DFT results

Ce<sub>3</sub>Ge<sub>2</sub>Si (Cmcm)
functional: r2SCAN
average volume per atom: 25 Å³ per atom

NiAs-type CuSn
functional: r2SCAN
average volume per atom: 19 Å³ per atom
experiment: volume = 19.33 Å³/atom (diffraction)

N<sub>2</sub>RbTa (Pna2<sub>1</sub>)
functional: r2SCAN
average volume per atom: 20 Å³ per atom

B<sub>6</sub>InNi<sub>20</sub>Sn<sub>2</sub> (Fm-3m)
functional: r2SCAN
average volume per atom: 10 Å³ per atom